DFT results

1. Ga5P4Sb in Cm, on the lattice of Ga5As4Sb: DFT (PBEsol) (remark: without LO-TO splitting) top zone-centre optical mode 328 cm^-1
2. Cd2AlBiO6 in R3: MACE-MPA-0 (machine-learned potential) G_VRH 41.33 GPa, VRH Young's modulus 111.8 GPa, C11 235.2 GPa, C12 113.1 GPa, C13 76.89 GPa, C33 165.0 GPa
3. LaTaO4 in Cmc2_1, ε_[010] = +2%, uniaxial: DFT (r2SCAN) energy relative to the unstrained structure 1.988 meV per atom, uniaxial stress (tension positive) 2.297 GPa
4. Sr2SeBr2 in C2/m: vdW-DF3-opt2 volume per atom 33.7 Å³ per atom
5. CdSnO3 in R3c: DFT (r2SCAN) volume per atom 12.4 Å³ per atom
6. rock-salt SrS in Fm-3m: DFT-LDA volume per atom 25.7 Å³ per atom; vs experiment: volume = 27.14 Å³/atom (diffraction)
7. LaNbO4 in P4/nbm: SevenNet-0 (machine-learned potential) (remark: without LO-TO splitting) top zone-centre optical mode 748 cm^-1; vs experiment: LaNbO4 (monoclinic fergusonite, C2/c): highest zone-centre phonon = 803.4 cm⁻¹ (powder, 300 K, Raman spectroscopy)
8. Rb2PdSe2 in Immm: DFT (PBEsol) computed direct gap E_g,dir 1.347 eV
9. FeCo2Ga4 in I4/mmm: BEEF-vdW net magnetic moment μ 0.00 μ_B/atom
10. Pt7Ga in Fm-3m, using the Rh7Ga cell parameters: hybrid DFT (HSE06) computed VBM–CBM gap 0.00 eV
11. Pb6HgSe7 in I4/mmm: optB88-vdW density of states within about 0.4 eV of the Fermi energy 0.140 states/eV per atom
12. TiMo5 in Cmmm: vdW-DF3-opt2 volume per atom 15.5 Å³ per atom
13. Sc3S2 in R-3m, +6.75% shear strain between [11-20] and [0001]: DFT (r2SCAN) lowest Γ-point phonon frequency excluding acoustic modes (imaginary reported as negative) 111.2 cm^-1
14. K3RbLi2Bi2 in Pm: DFT (PBEsol) electron band mass 0.09 mₑ
15. Ca2ZrSnN4 in P2/m: vdW-DF-cx computed VBM–CBM gap 1.00 eV
16. TiAuGa2 in P4/mmm, using the TiAuAl2 cell parameters: DFT (r2SCAN) density of states within about 0.2 eV of the Fermi energy 0.448 states/eV per atom, ⟨v_F⟩ 5.288 10⁵ m/s
17. HfTa2Nb3N6 in P-6m2: DFT (PBEsol) lowest Γ-point phonon frequency excluding acoustic modes (imaginary reported as negative) 71.52 cm^-1, phonon-limited in-plane resistivity ρ_ab at 300 K 20.66 μΩ·cm, e-ph coupling constant 0.203, mean free path of electrons at 300 K 11.90 nm
18. Cl3F in Cmc21, at 4 GPa: HSE06+D3 volume per atom 20.3 Å³ per atom
19. Nb2AlC in R-3m, +1.5% biaxial strain parallel to (0001): r2SCAN+D3(BJ) density of states within about 0.2 eV of the Fermi energy 0.510 states/eV per atom, ⟨v_F⟩ 4.492 10⁵ m/s, energy relative to the unstrained structure 5.958 meV per atom, average in-plane stress (tensile positive) 4.566 GPa
20. Ir5Al4Ge in P4/mmm, +2% uniaxial strain along [110]: DFT (PBEsol) unit-cell parameter a 2.965 Å, D_calc 13.85 g/cm^3, avg. NN distance r_NN 2.583 Å, shortest bond length from Al to its first coordination sphere 2.565 Å, first-shell Al bond distance (max.) 3.215 Å
21. Ba7CaCd2 in P1: DFT (r2SCAN) formation energy from the elements -0.14 eV atom⁻¹
22. GaBNSb in P3m1, +3.6% biaxial strain parallel to (0001): rSCAN density of states within about 0.2 eV of the Fermi energy 0.129 states/eV per atom
23. monoclinic ZrO2: rMS-RPBEl computed VBM–CBM gap 3.98 eV; vs experiment: band gap = 5.5 eV
24. BaSi2 in P4_332: DFT (PBEsol) volume per atom 24.6 Å³ per atom; vs experiment: BaSi2 (P-3m1): volume = 25.20 Å³/atom (diffraction)